DFT results

DFT-r2SCAN predicts that CsK2OBr in P4/mmm, no. 123 has a calculated band gap of 0.82 eV.
DD-RSH-CAM predicts that Be2STe in I-42d, no. 122 (+1.2% biaxial strain in the (001) plane) has a calculated band gap of 3.19 eV.
DD-RSH-CAM predicts that CdPb2I6 in P-31m, no. 162 (-2.25% biaxial strain in the (0001) plane) has a calculated band gap of 3.60 eV.
rVV10 gives Pt2TeSSe2 in C2/m, no. 12 a calculated band gap of 0.00 eV.
r2SCAN+rVV10 predicts that YLuMg in I4mm, no. 107 has a calculated band gap of 0.00 eV.
DFT-HSE06 gives As2O2Se in I4/mmm, no. 139 (remark: doubtful) a calculated band gap of 0.21 eV.
In experiments on unstrained BaF2 (Fm-3m), the band gap is 10.6 eV (probably a direct gap, at 298 K, by two-photon absorption). optB88-vdW predicts that frankdicksonite (barium fluoride) (-1.6% biaxial strain in the (110) plane) has a calculated band gap of 6.73 eV.
PBEsol+D3(BJ)+SOC gives InGaAl2P2Sb2 in P2 a calculated band gap of 0.27 eV.
r2SCAN0 gives GaPdHfLi in F-43m, no. 216 (on the lattice of LiTiPdGa) a calculated band gap of 2.14 eV.
Measurements on unstrained SiO2 (α-quartz, P3121) find a band gap of 8.9 eV. PBE0 gives silica in C2, no. 5 (+0.75% uniaxial strain along [100]) a calculated band gap of 8.31 eV.
Measurements on RuScSi (Pnma) find a band gap of 0 eV (a metal, no gap). PBEsol+DMFT gives RuScSi in P-62m, no. 189 a calculated band gap of 0.00 eV.
Experimentally, Cu2Sb (P4/nmm) has a band gap of 0 eV (a metal, no gap). DFT-HSE06 predicts that dicopper antimonide in Fm-3m, no. 225 has a calculated band gap of 0.00 eV.
WC gives InKCs2Cl6 in R-3, no. 148 a calculated band gap of 3.57 eV.
When Te (trigonal) is measured, the band gap is 0.33 eV (300 K, direct). r2SCAN+D3(BJ) gives tellurium in Fmmm, no. 69 a calculated band gap of 0.00 eV.
DFT-HSE06 gives CuCa in Cmcm, no. 63 (on the lattice of SrCu) a calculated band gap of 0.00 eV.
DFT-HSE06 predicts that Ag3LaSi2 in Cmmm, no. 65 has a calculated band gap of 0.00 eV.
HISS+SOC gives Sn2Cu in Pnnm, no. 58 (on the lattice of AuSn2) a calculated band gap of 0.00 eV.
DFT-HSE06 gives NbHfC in Fmmm, no. 69 a calculated band gap of 0.00 eV.
r2SCAN+rVV10 gives Au3Pt2 in R-3m, no. 166 (+2% biaxial strain in the (0001) plane, other dimensions held) a calculated band gap of 0.00 eV.
AM05 gives Ga2Ni4TiY in P-6m2, no. 187 a calculated band gap of 0.00 eV.
B1WC predicts that Al3PAs2 in P3m1, no. 156 (on the lattice of Al3PSb2) has a calculated band gap of 1.89 eV.
B3LYP predicts that GaCdAgSe3 in Cm, no. 8 has a calculated band gap of 1.05 eV.
HSE12+SOC predicts that hexagonal actinium oxide in P-3m1, no. 164 (at 8 GPa) has a calculated band gap of 5.52 eV.
DFT-HSE06 predicts that scandium disilicide in I4_1/amd, no. 141 (on the lattice of YSi2) has a calculated band gap of 0.00 eV.
HSE06+D3(BJ) predicts that Sn3TeSe5 in R3, no. 146 (on the lattice of Pt3TeSe5) has a calculated band gap of 0.00 eV.
DFT-HSE06 predicts that Sr2MoWO8 in I-4 has a calculated band gap of 5.43 eV.
DFT-HSE06 gives AlCo2Si in Fm-3m, no. 225 a calculated band gap of 0.00 eV.
DFT-HSE06 predicts that Al2Sc2Y3N7 in I4/mmm, no. 139 has a calculated band gap of 1.13 eV.
PBE0 gives HfCa2S4 in I4/mmm, no. 139 a calculated band gap of 1.63 eV.
DD-PBE0 gives KAlS2 in Ama2 a calculated band gap of 5.57 eV.
DFT-HSE06 gives Ba2Au3Pb in Pmm2 a calculated band gap of 0.00 eV.
DFT-HSE06 predicts that Ta2CSb in P6_3/mmc, no. 194 has a calculated band gap of 0.00 eV.